Computed values

Compound; Space group; System; Method; Result; experimental value
GaAlPSb; Pmc21; on the lattice of GaAlAsSb; N12-SX; calculated smallest valence-to-conduction band gap at the same k-point 0.891 eV; -
triclinic C₆H₄S₄; P-1; pressure: 2 GPa; TASK; calculated smallest valence-to-conduction band gap at the same k-point 1.973 eV; -
Cu4CdHgBr8; Amm2; -; DFT-r2SCAN; calculated smallest valence-to-conduction band gap at the same k-point 0.485 eV; -
tetragonal Sr₄Si₃O₁₀; I4/mmm; -; DFT-PBEsol; calculated smallest valence-to-conduction band gap at the same k-point 4.073 eV; -
monoclinic AuBiTe; C2/c; (001) biaxial strain, ε = +2.4%; DFT-HSE06; "calculated smallest valence-to-conduction band gap at the same k-point 0.807 eV; strain-induced change in total energy 5.951 meV/atom; average in-plane normal stress (+ tensile, − compressive) 1.283 GPa"; -
rock-salt sodium fluoride; -; (001) biaxial strain, ε = +0.8%; GW (G₀W₀@LDA); calculated smallest valence-to-conduction band gap at the same k-point 11.01 eV; unstrained NaF (Fm-3m): band gap 11.5 eV (approximate value)
C14H12Cl6Si2; P-1; +0.5% biaxial strain in the (001) plane; HSE06+D3; calculated smallest valence-to-conduction band gap at the same k-point 5.260 eV; -
trigonal Ti₂Zr₂S₇Se; P3m1; at the lattice parameters of Hf₂Zr₂S₇Se; HSE06+D3(BJ); "calculated smallest valence-to-conduction band gap at the same k-point 0.901 eV; optical transition energy (median) 3.903 eV"; -
tetragonal CuPS₃; P4₂/mnm; -; DFT-HSE06; calculated smallest valence-to-conduction band gap at the same k-point 2.340 eV; band gap 2.2 eV (298 K, UV-vis diffuse reflectance)
tetragonal MgBeSi₂As₄; I-4; (001) biaxial strain, ε = -3%; DFT-HSE06; "calculated smallest valence-to-conduction band gap at the same k-point 1.820 eV; directionally averaged hole effective mass (harmonic mean) 0.266 m₀; strain-induced change in total energy 14.87 meV/atom; average in-plane normal stress (+ tensile, − compressive) -3.886 GPa"; -
BiOF; R-3m; -; r2SCANh; calculated smallest valence-to-conduction band gap at the same k-point 4.450 eV; BiOF (P4/nmm): band gap 3.4 eV
rhombohedral Zn₂SSe; R3m; -; DFT-PBEsol; calculated smallest valence-to-conduction band gap at the same k-point 1.431 eV; -
tetragonal CaSnNb₂O₈; I-4m2; -; DFT-r2SCAN; calculated smallest valence-to-conduction band gap at the same k-point 2.695 eV; -
monoclinic bismuth tungsten oxide; C2/m; -3% biaxial strain in (100), no Poisson relaxation; DFT-r2SCAN; calculated smallest valence-to-conduction band gap at the same k-point 2.361 eV; -
Ba2ZrS2Te2; I4/mmm; +3% uniaxial strain along [001]; DFT-HSE06; "calculated smallest valence-to-conduction band gap at the same k-point 0.650 eV; strain-induced change in total energy 4.996 meV/atom; uniaxial stress (+ tensile, − compressive) 1.706 GPa"; -
cinnabar-type mercury(II) telluride; -; uniaxially strained by -3.6% along [0001]; HSE03; "calculated smallest valence-to-conduction band gap at the same k-point 1.153 eV; optical transition energy (median) 3.215 eV"; unstrained HgTe (F-43m): band gap 0.0 eV (300 K)
orthorhombic LaSO; Cmce; shear strain of +3.6% between the [100] and [001] directions; SCAN; calculated smallest valence-to-conduction band gap at the same k-point 2.408 eV; -
orthorhombic C₂N₂S; Pbca; (100) biaxial strain, ε = +3%; evGW0@r2SCAN; calculated smallest valence-to-conduction band gap at the same k-point 7.599 eV; -
Zn3CdGa2N2O4; P1; +1.5% uniaxial strain along [100], other dimensions held; DFT-HSE06; calculated smallest valence-to-conduction band gap at the same k-point 2.119 eV; -
rhombohedral RbYIn₂Br₆; R3; at the lattice parameters of RbYIn₂Cl₆; DD-r2SCANH; calculated smallest valence-to-conduction band gap at the same k-point 4.622 eV; -
orthorhombic C₁₈Br₆; Fdd2; pressure: 1.5 GPa; GW (G₀W₀@PBEsol); calculated smallest valence-to-conduction band gap at the same k-point 2.377 eV; -
brownmillerite-type Sr₂In₂O₅; -; -; MN12-SX; calculated smallest valence-to-conduction band gap at the same k-point 1.688 eV; -
tetragonal BaCdAsF; P4/nmm; uniaxially strained by +1.5% along [001]; DFT-HSE06; "calculated smallest valence-to-conduction band gap at the same k-point 1.753 eV; directionally averaged hole effective mass (harmonic mean) 0.413 m₀"; -
hexagonal YScCO; P6₃mc; -; DFT-HSE06; "calculated smallest valence-to-conduction band gap at the same k-point 2.202 eV; optical transition energy (median) 4.951 eV"; -